PdTa2Te6 (No. 12), neutral tantalum vacancy (V_Ta), 27-atom host supercell by optB88-vdW -> mean density of states in a window of roughly ±0.4 eV centred on E_F 0.434 states/eV per atom
Pt3SSe4Te (No. 143), neutral antisite platinum on the selenium sublattice (Pt_Se) (site 2 of 2), relative to the pure elements, supercell of 27 atoms by rMS-RPBEl (remark: doubtful: it includes the strain energy of another functional's geometry) -> defect formation enthalpy ΔH_f 0.83 eV
Ir2PdY3 (No. 65) by r²SCAN -> unit cell dimension a 4.907 Å, cell length b 14.71 Å, cell length c 3.385 Å
Al4Cu2Ti3(010) surface (No. 12), 6.4 Å thick film by r²SCAN -> mean nearest-neighbour (NN) spacing 2.537 Å, film thickness (nucleus to nucleus) 4.558 Å, minimum interatomic distance 2.373 Å
Hg3Te5Zn2(100) surface (No. 119), 6.7 Å thick film by HSE -> computed band gap 1.64 eV
MnV10(100) surface (No. 12), 20.6 Å thick film by HSE -> WF 3.86 eV
Mo2SSeTe2 (No. 8), sheet, 1 layer thick by rVV10 -> cleavage energy E_cl 0.47 J/m²
Ba2CaBiO6 (R-3), neutral O vacancy, 30-atom cell by v2-sregTM -> mean density of states in a window of roughly ±0.4 eV centred on E_F 0.619 states/eV per atom
NbCrSi (P-62m), (10-10) surface, 11.4 Å film by HSE -> mean density of states in a window of roughly ±0.2 eV centred on E_F 0.281 states/eV per atom, spin polarization ratio near the Fermi energy -36.80 %, largest on-site spin moment 2.935 Bohr magnetons
Cd2HgO3(11-20) surface (No. 166), 6.8 Å thick film by HISS+SOC -> computed minimum direct energy gap 2.632 eV
Cu7Ir (No. 47) by HSE -> computed band gap 0.00 eV
L21 AlCo2Ti by LDA (VWN) -> mean density of states in a window of roughly ±0.4 eV centred on E_F 0.774 states/eV per atom, spin polarization ratio near the Fermi energy 9.34 %, largest on-site spin moment 0.224 Bohr magnetons [observed: ordered moment = 0.35 μB (for Co)]
CoHfSi(100) surface (No. 139), 9.2 Å thick film by r²SCAN -> surface energy 2.64 J/m²
C6Hf2Ta3V(100) surface (No. 12), 9.4 Å thick film by PET-OMat-S (machine-learned potential) -> surface energy 3.07 J/m²
AlTa2 (No. 141), tungsten at the tantalum position (W_Ta) (next to 6 Al and 6 Ta), 1-in-16 replacement by r2SCAN+SOC -> mean density of states in a window of roughly ±0.4 eV centred on E_F 0.492 states/eV per atom
ilmenite-type O3SnZn(10-11) surface, 13.1 Å thick film by HSE -> surface energy 1.71 J/m²
PdPt4Ru (No. 123) by HSE12 -> mean density of states in a window of roughly ±0.4 eV centred on E_F 0.815 states/eV per atom
FeMnNi2 (No. 5) by PBEsol+DMFT -> largest paramagnetic-state d-shell local moment at long times 2.606 Bohr magnetons, maximum short-time (τ = 0) d-shell moment 3.065 Bohr magnetons
CGe4Si11 (No. 8), neutral silicon vacancy (V_Si) (site 7 of 11), 32-atom host supercell by GGA-PBEsol -> mean radial displacement of the defect's first coordination shell (positive outward) -0.316 Å, maximum host-atom displacement Δr_max 0.511 Å
CoGa3Zr8 (No. 89) by GGA-PBEsol -> computed band gap 0.00 eV
SbScSeTe2, bismuth at the selenium position (Bi_Se) in a sheet, 1-in-4 replacement by r²SCAN -> substitutional energy 2.82 eV
Pb5SnSe6 (Amm2), sheet, 2 layers by BEEF-vdW (remark: doubtful) -> ionization energy 4.34 eV
AlAsInSb (No. 6) by HSE -> computed largest energy gap near the Fermi level 0.923 eV, computed HOMO-LUMO gap 0.923 eV
CuGaHf4(101) surface (No. 124), 6.1 Å thick film by BEEF-vdW (remark: doubtful: it includes the strain energy of another functional's geometry) -> surface energy 1.88 J/m²
CrN5Ti2Zr2 (No. 160) by r²SCAN -> mean density of states in a window of roughly ±0.4 eV centred on E_F 0.332 states/eV per atom, spin polarization ratio near the Fermi energy -7.31 %, largest on-site spin moment 2.417 Bohr magnetons
Cs4Ba2Cl4IBr3 (Amm2) by r²SCAN -> heat of formation -2.37 eV per atom
PtOF2, sheet by r²SCAN -> electron affinity 8.26 eV
BCoNi (No. 43) by r²SCAN -> mean density of states in a window of roughly ±0.4 eV centred on E_F 0.792 states/eV per atom
Ca2MgAsBi (Cmc21) by evGW@r2SCAN -> computed band gap 1.78 eV
Fr2KAlCl6 (Fm-3m) by GGA-PBEsol -> isotropic shear modulus μ (Hill approximation) 10.50 GPa, Young's modulus (Voigt–Reuss–Hill average) 27.01 GPa, c11 43.93 GPa, c12 9.65 GPa, c44 7.48 GPa
Sr5Ge2Sb (Fmmm), neutral Sr vacancy (14-fold site), 32-atom cell by GGA-PBEsol -> mean density of states in a window of roughly ±0.4 eV centred on E_F 0.459 states/eV per atom
Bi6I12PbPt (No. 148) by HSE06+D3(BJ) -> computed largest energy gap near the Fermi level 1.779 eV, computed HOMO-LUMO gap 1.779 eV